Simulation summary

orthorhombic HgZn₃S₂Se₂ [Pmm2] | GGA-PBE | ΔEf: -0.59 eV/atom
Ta3ZrC4 [Cmmm] | GGA-PBEsol | ΔEf: -0.76 eV/atom
Cd2SeTe [P3m1] | GGA-PBEsol | ΔEf: -0.36 eV/atom
hexagonal MoRu₆Si₆ [P6/mmm] | GGA-PBE | ΔEf: -0.25 eV/atom
rhombohedral Mn₂SeTe [R3m], spins ferromagnetic | GGA-PBE (remark: doubtful: it includes the strain energy of another functional's geometry) | ΔEf: -0.18 eV/atom
tetragonal NbAs [I4₁md] | rev-vdW-DF2 | ΔEf: -0.64 eV/atom
AlGaSe2Te [R3m] | PBE+D3(BJ) | ΔEf: -0.46 eV/atom
monoclinic Al₂GaIn₅P₆Sb₂ [Pm] | LDA (remark: doubtful: it includes the strain energy of another functional's geometry) | ΔEf: -0.21 eV/atom
rhombohedral SnZn₂GeO₆ [R3] | GGA-PBE (remark: doubtful: it includes the strain energy of another functional's geometry) | ΔEf: -1.38 eV/atom
In2TiAlSbAs3 [Cm] | MACE-MPA-0 (machine-learned potential) | ΔEf: -0.18 eV/atom
tetragonal AlMgNi₆C₂ [P4/mmm] | GGA-PBE | ΔEf: -0.22 eV/atom
monoclinic Ga₅As₃Sb₂ [C2] | PBE+D3 (remark: doubtful: it includes the strain energy of another functional's geometry) | ΔEf: -0.28 eV/atom
trigonal MoHfN₂ [P-3m1] | r²SCAN (remark: doubtful: it includes the strain energy of another functional's geometry) | ΔEf: -0.93 eV/atom
rhombohedral Cd₂PI [R3m] | GGA-PBEsol | ΔEf: -0.27 eV/atom
beta-Si₃N₄ [P6₃/m], started as P63 | GGA-PBE (remark: doubtful: it includes the strain energy of another functional's geometry) | ΔEf: -1.09 eV/atom [lab value: formation enthalpy -828 kJ/mol (powder, 298.15 K, fluorine combustion calorimetry)]
Ba2TiSi2O8 [P4bm] | WC (remark: doubtful: it includes the strain energy of another functional's geometry) | ΔEf: -3.14 eV/atom
InAlO3 [R-3c] | r²SCAN (remark: doubtful: it includes the strain energy of another functional's geometry) | ΔEf: -2.45 eV/atom
monoclinic Sr₂TeSeO₆ [Pm] | r²SCAN (remark: doubtful: it includes the strain energy of another functional's geometry) | ΔEf: -2.10 eV/atom
cubic TiHf₃O₈ [P-43m] | MACE-MPA-0 (machine-learned potential) | ΔEf: -3.56 eV/atom
monoclinic TiVCN [Cm] | GGA-PBEsol | ΔEf: -1.20 eV/atom
cubic Cu₃SbS₄ [I-43m] | LAK | ΔEf: 0.14 eV/atom [lab value: Cu3SbS4 (I-42m): formation enthalpy -0.259 eV/atom (298 K, EMF)]
orthorhombic Al₂CrB₂ [Imm2] | MACE-MPA-0 (machine-learned potential) (remark: doubtful: it relaxed to a cell whose proportions differ from the given one's by over 8%) | ΔEf: 0.08 eV/atom
Ge2BiSbS5 [R3m] | rev-vdW-DF2 | ΔEf: -0.35 eV/atom
tetragonal ZrNbGe₂O₈ [P-4m2] | MACE-MPA-0 (machine-learned potential) | ΔEf: -2.27 eV/atom